ScHfN2 (P4/mmm, tetragonal) | r2SCAN | near-Fermi-level density of states (DOS, window half-width ≈ 0.2 eV) 0.205 states/eV per atom | ⟨v_F⟩ 9.356 10⁵ m/s
hexagonal close-packed Li | r2SCAN | cell volume per atom 21.0 Å³ per atom; vs experiment: volume = 21.34 Å³/atom (78 K, diffraction)
Pd3S (Cmcm, orthorhombic), Sb on the Pd site (Sb_Pd) (10-fold site), 8.33% Sb substitution | OFR2 | near-Fermi-level density of states (DOS, window half-width ≈ 0.4 eV) 0.558 states/eV per atom
Y6VO12 (R-3), neutral Y vacancy, 38-atom cell | r2SCAN | mean radial displacement of the defect's first coordination shell (positive outward) 0.067 Å | largest host-atom relaxation distance 0.391 Å
Sr4Cu2Al3(0 1 0) surface (C2/m, monoclinic), 8.0 Å thick | PBEsol | surface energy γ 0.80 J/m^2
BaTeSe (Imm2, orthorhombic), neutral Ba monovacancy (V_Ba) (next to 3 Se and 4 Te), 36-atom supercell, elemental reference states | PBEsol (remark: doubtful: it relaxed to a cell whose proportions differ from the given one's by over 8%) | ΔE_f 4.79 eV
BaScAuS3(0 1 0) surface (P21/m, monoclinic), 5.9 Å thick | HISS (remark: doubtful: it includes the strain energy of another functional's geometry) | surface energy γ 0.66 J/m^2
Cu2InGaSe2Te2(1 0 0) surface (C2, monoclinic), 14.7 Å thick | SG4 | electron affinity 3.75 eV
Zr2Al3, (110) slab, thickness ≈ 9 Å, indexed as {210} in the underlying cubic cell, Ga substituted for the outermost Al | PBEsol | near-Fermi-level density of states (DOS, window half-width ≈ 0.2 eV) 0.819 states/eV per atom
Ti2ZnGa (P4/mmm, tetragonal), neutral Ga on the Zn site (Ga_Zn), 32-atom host supercell | LDA | near-Fermi-level density of states (DOS, window half-width ≈ 0.4 eV) 0.852 states/eV per atom
Y2Pt(0 0 1) surface (Pnma, orthorhombic), 4.4 Å thick | r2SCAN+D3(BJ)-ATM (remark: doubtful: it includes the strain energy of another functional's geometry) | surface energy γ 0.93 J/m^2
InSbF6 (C2/m, monoclinic), Pb on the In site (Pb_In), substitution level 1/4 | r2SCAN (remark: doubtful: the cells may differ in a second way, such as a distortion that only some of them made, so their differences needn't come from the stated change) | substitution energy E_sub 1.90 eV
TcBr3 (Pmmn) | r2SCAN | near-Fermi-level density of states (DOS, window half-width ≈ 0.4 eV) 0.861 states/eV per atom
YScCu2O4(11-20) surface (P-3m1, trigonal), 8.4 Å thick | MACE-MPA-0+D3(BJ) (machine-learned potential) | surface energy γ 1.22 J/m^2
RuPdGa2(1 1 0) surface (P4/mmm, tetragonal), 10.8 Å thick | r2SCAN+SOC | vacuum work function 4.82 eV
NiAs-type AlAs, Cl on the As site (Cl_As), substitution level 1/18 | SOGGA (remark: doubtful: it includes the strain energy of another functional's geometry) | substitution energy E_sub -0.83 eV